Compound; Symmetry; Case; Functional; Remark; Result; observed
CrHfN2; P-3m1; on the lattice of HfMoN2; DFT (PBE); doubtful; spin polarization near the Fermi level 45.52 %; -
rock-salt ScSe; Fm-3m; -; LDA+SOC; without LO-TO splitting; ω_max(Γ) 257 cm^-1; -
distorted 1T-NbTe2; -; at 6 GPa; DFT (LDA); -; N(E_F) 0.395 states/eV per atom; -
Al3Ga2InN6; P3m1; -0.8% biaxial strain in the (10-10) plane; DFT (r2SCAN); -; "strain energy E_s 1.810 meV per atom; average in-plane stress (tensile positive) -3.178 GPa"; -
ScBiO3; Pm-3m; -; DFT (r2SCAN); -; relative energy vs. the P3m1 polymorph 162.6 meV per atom; -
TaSe2; R-3m; -; PET-OMat-S (machine-learned potential); doubtful: it includes the strain energy of another functional's geometry; formation energy -0.76 eV per atom; -
Al2GaInN4; Cm; +1.2% uniaxial strain along [010]; SevenNet-l3i5 (machine-learned potential); -; V/N 12.2 A^3/atom; -
Heusler GaFeCo2; -; -; PET-OMat-S (machine-learned potential); -; bulk modulus K 192 GPa; -
Fe3Mn; P4/mmm; -; DFT (PBEsol); -; "length of lattice vector a 2.766 Å; c-axis lattice parameter 5.619 Å; ρ_calc 8.593 g/cm^3; nearest-neighbor distance averaged over all atoms 2.406 Å"; -
Pb2ZrSnO6; P4mm; -; DFT (r2SCAN); -; computed bandgap energy 2.80 eV; -
diopside (MgCaSi2O6); -; +2% biaxial strain in the (001) plane; PBE0@PBE; -; computed lowest direct band-gap energy E_dir 7.586 eV; -
AuLuGe; P63mc; -; DFT (r2SCAN); -; V/N 20.0 A^3/atom; volume 19.68 Å³/atom (diffraction)
Mo2V2Ge3Si5; Amm2; -; revTPSS; doubtful: it includes the strain energy of another functional's geometry; formation energy -0.49 eV per atom; -
Cu2CrOF4; Cmcm; -; PBE+U; -; highest spin moment of any atom 3.000 Bohr magnetons; -
Ta2O5; I4/mmm; -; DFT (r2SCAN); without LO-TO splitting; ω_max(Γ) 1055 cm^-1; -
PtZrS2Se2; -; two-dimensional structure, +0.75% uniaxial strain in its plane, at right angles to a shortest lattice vector; DFT (PBE); -; lateral strain ε_lat (in-plane) -0.139 %; -
HfAl2SrO6; R32; -; DFT (PBEsol); doubtful; reciprocal of the direction-averaged inverse hole effective mass 1.957 m_0; -
zircon-type VGdO4; -; -2% biaxial strain in the (110) plane; PET-OMat-S (machine-learned potential); -; V/N 14.0 A^3/atom; unstrained VGdO4 (I41/amd): volume 13.86 Å³/atom (293 K, diffraction)
Li2SrGa2; I4/mmm; -; PET-OMat-S (machine-learned potential); -; V/N 22.4 A^3/atom; -
Na2H3; R-3c; -; PET-MAD-S 1.6 (machine-learned potential); -; V/N 13.0 A^3/atom; -
Mg2SbTe2; P63/mmc; -; PBE+D3(BJ); -; V/N 27.2 A^3/atom; -
TiTa6; R-3; -; PET-OMat-S (machine-learned potential); -; V/N 18.1 A^3/atom; -
CdBe3O4; Pm; -; DFT (PBE); doubtful: it includes the strain energy of another functional's geometry; formation energy -2.07 eV per atom; -
Sn4S5Se3; Cm; -; r2SCAN+rVV10; doubtful: it includes the strain energy of another functional's geometry; formation energy -0.53 eV per atom; -
Cr2HfTiN4; P2/m; -; PET-OMat-S (machine-learned potential); -; V/N 9.7 A^3/atom; -
MnB2; P6/mmm; -; MACE-MPA-0 (machine-learned potential); "not the ground state; without LO-TO splitting"; ω_max(Γ) 868 cm^-1; -
wurtzite GaN; P63mc; -; PBEsol0; -; computed lowest direct band-gap energy E_dir 3.624 eV; band gap 3.4 eV (bulk)
Nb3C2; Pnma; -; MACE-MPA-0 (machine-learned potential); -; lowest Γ-point phonon frequency excluding acoustic modes (imaginary reported as negative) 72.08 cm^-1; -
InScO3; P63/mmc; -; DFT (r2SCAN); -; V/N 12.8 A^3/atom; -
ScHf3N4; Pm-3m; on the lattice of Hf3TiN4; DFT (PBEsol); -; computed bandgap energy 0.00 eV; -
tetragonal TiBaO3; P4mm; -1.2% biaxial strain in the (001) plane; DFT (PBE); -; "lowest Γ-point phonon frequency excluding acoustic modes (imaginary reported as negative) 70.39 cm^-1; mean high-frequency relative permittivity 5.672; orientationally averaged refractive index in the long-wavelength limit 2.382; double refraction (n_e − n_o) -0.235"; unstrained TiBaO3 (P4mm): electronic permittivity 5.76 (approximate, square of visible refractive index 2.4), refractive index 2.4 (average index), size of the birefringence 0.064 (single crystal, at 600 nm)
zeta-Mn2N; Pbcn; -; DFT (PBEsol); -; "DOS within ~0.4 eV of E_F 0.792 states/eV per atom; spin polarization near the Fermi level 5.19 %; highest spin moment of any atom 2.058 Bohr magnetons"; ordered moment 1.6 μB (orthorhombic, for Mn, 120 K)